First-principles data

## Zr2NbCN2 [P3m1]
r2SCAN results
V/N: 11.9 Å³/atom

## AlYO3 [P3m1]
PBEsol results
V/N: 11.8 Å³/atom
observed: AlYO3 (P63/mmc): volume 12.34 Å³/atom (diffraction)

## rock-salt SrTe [Fm-3m], at 2 GPa
PBEsol results
V/N: 34.4 Å³/atom

## C15 LuRh2 [Fd-3m]
PET-OMAD-S (machine-learned potential) results
V/N: 16.8 Å³/atom
observed: volume 16.99 Å³/atom (diffraction)

## PbSb2O6 [P-31m], at 3 GPa
vdW-DF-cx results
V/N: 14.7 Å³/atom
observed: PbSb2O6 (P-31m) at ambient pressure: volume 14.54 Å³/atom (diffraction)

## NaInO2 [R-3m], +1.2% biaxial strain in the (0001) plane
LDA results
V/N: 12.2 Å³/atom

## CsCl-type ScAu
LDA results
V/N: 18.3 Å³/atom
observed: volume 19.14 Å³/atom (diffraction)

## PbFCl-type lanthanum sulfofluoride, +1.5% equibiaxial strain in (001)
PBEsol results
V/N: 18.7 Å³/atom
observed: unstrained LaSF (P4/nmm): volume 18.96 Å³/atom (diffraction)

## Ir2GeSi [Fm-3m]
SevenNet-0 (machine-learned potential) results
V/N: 14.3 Å³/atom

## WVN [P4/nmm]
PBE results
V/N: 11.2 Å³/atom

## SnGeO4 [I-4m2], -1.5% equibiaxial strain in (100)
PBEsol results
V/N: 11.9 Å³/atom

## hexagonal trilithium phosphide [P63/mmc], +1% equibiaxial strain in (11-20)
PBE results
V/N: 15.0 Å³/atom
observed: unstrained Li3P (P63/mmc): volume 14.63 Å³/atom (167 K, diffraction)

## calcium magnesium nitride [P-3m1], -0.8% equibiaxial strain in (0001)
PET-OMat-S+D3(BJ) (machine-learned potential) results
V/N: 12.8 Å³/atom

## wurtzite ZnS [P63mc], +1.5% biaxial strain in the (0001) plane
PBEsol results
V/N: 19.6 Å³/atom
observed: unstrained ZnS (P63mc): volume 19.81 Å³/atom (diffraction)

## cubic perovskite potassium metatantalate
PBEsol results
V/N: 12.7 Å³/atom
observed: volume 12.69 Å³/atom (298 K, diffraction)

## rhombohedral perovskite potassium metaniobate
PET-OMAD-S (machine-learned potential) results
V/N: 12.9 Å³/atom
observed: KNbO3 (P4mm): volume 12.98 Å³/atom (diffraction)

## cubic boron monoarsenide
PBE results
V/N: 13.9 Å³/atom
observed: volume 13.63 Å³/atom (diffraction)

## calcium digermanide [I4/mmm]
PBEsol results
V/N: 23.5 Å³/atom

## B3 zinc monoxide, -0.75% equibiaxial strain in (001)
PET-OMat-S (machine-learned potential) results
V/N: 12.3 Å³/atom
observed: unstrained ZnO (P63mc): volume 11.90 Å³/atom (293 K, diffraction)

## TiAl [P-6m2]
r2SCAN results
V/N: 16.5 Å³/atom

## Sc2BC2 [I4/mmm]
PET-OMAD-S (machine-learned potential) results
V/N: 11.5 Å³/atom

## MoSiAs [P4/nmm]
PBEsol results
V/N: 15.1 Å³/atom

## 2H-SnS2 [P-3m1], +2% biaxial strain in the (0001) plane
r2SCAN+D3(BJ) results
V/N: 23.5 Å³/atom

## Pt5AlP [P4/mmm]
PET-OMAD-S (machine-learned potential) results
V/N: 14.7 Å³/atom

## GeSSe [P3m1]
PET-OMat-S+D3(BJ) (machine-learned potential) results
V/N: 21.2 Å³/atom

## Mg2Si [Fm-3m], -1.5% uniaxial strain along [001]
PW91 results
V/N: 21.2 Å³/atom
observed: unstrained Mg2Si (Fm-3m): volume 21.34 Å³/atom (diffraction)

## Hg4Te3S [P-43m]
LDA results
V/N: 30.9 Å³/atom

## LaCu2Si2 [I4/mmm]
r2SCAN results
V/N: 17.0 Å³/atom

## B19 MoPt, +2.25% equibiaxial strain in (010)
r2SCAN results
V/N: 15.6 Å³/atom

## TaMoN2 [P-6m2]
PBEsol results
V/N: 10.3 Å³/atom

## Mo2AsP [P-6m2]
r2SCAN results
V/N: 15.2 Å³/atom

## TiTaNb2 [P4mm]
PET-OMat-S (machine-learned potential) results
V/N: 18.0 Å³/atom